DFT results

* CaCdZnP2 (space group P2_1/m, No. 11): r²SCAN hole effective mass in the heaviest direction 0.72 m_0, separation ΔE between the top valence band and the next lower band at the hole band edge 0.04 eV, smallest vertical gap to the next band up among states near the conduction band edge 0.49 eV, smallest energy separation to the next band among states near the valence band maximum 0.00 eV, mean effective mass m* of the heavier charge carrier 0.41 m_0
* ScRhSb (space group Pnma, No. 62): r²SCAN total magnetic moment per atom 0.00 μB per atom
* TiWP2 (space group P6_3/mmc, No. 194), wavelength: 633, thickness: 10: PBEsol reflectance at 633 nm 47 %, plasmonic FOM (−Re ε/Im ε) at 633 nm 0.00, L* colour parameter 77, a* (CIE 1976 L*a*b*) -5, b* (yellowness/blueness) 4, C* value in CIELAB colour space 7
* SrPd3P (space group P4mm, No. 99): r²SCAN E_f -0.84 eV/atom
* TiNbSe3S3 (space group Pm, No. 6): optB88-vdW total magnetic moment per atom 0.00 μB per atom
* ordered Mg0.25Zn0.75S (space group P-43m, No. 215): r²SCAN calculated Kane energy at the minimum direct band gap 10.62 eV
* beta-SnWO4: r²SCAN calculated density 6.11 g/cm3, formation energy with respect to competing phases 28 meV/atom, cohesive energy of the solid 5.76 eV/atom
* NaCa2AgSb2 (space group Pmn2_1, No. 31): HSE06 calculated Eg 1.04 eV
* Cs2TiOF4 (space group Pna2_1, No. 33): r2SCAN+rVV10 calculated Eg 4.96 eV
* Li5Ir2GaSi2 (space group R-3m, No. 166): r²SCAN calculated Eg 0.00 eV
* Ba2SbF2 (space group I4/mmm, No. 139): r2SCAN+rVV10 transparency bandwidth above the lowest plasmon energy 1.52 eV, photon-energy span of the hyperbolic band 1.77 eV, C* value in CIELAB colour space 52, L* colour parameter 50, a* (CIE 1976 L*a*b*) 47, b* (yellowness/blueness) 23
* CaLa2S4 (space group I-42d, No. 122): r²SCAN hole effective mass in the heaviest direction 1.06 m_0, separation ΔE between the top valence band and the next lower band at the hole band edge 0.00 eV, smallest vertical gap to the next band up among states near the conduction band edge 0.03 eV, smallest energy separation to the next band among states near the valence band maximum 0.00 eV
* ZnF3 (space group R-3c): r²SCAN atomic volume 11.9 Å3/atom
* rhombohedral Cr2S3: HSE06 calculated direct band gap 1.40 eV [experimental value: band gap 0.98 eV (powder, UV-Vis absorption)]
* TlPbPS4 (space group Pnma): r2SCAN+rVV10 lowest optical phonon frequency -29 cm-1, highest optical phonon frequency for q → 0 including the nonanalytic term 575 cm-1
* NaTlAl2Te4 (space group I422, No. 97): r2SCAN+rVV10 static dielectric constant κ 19.6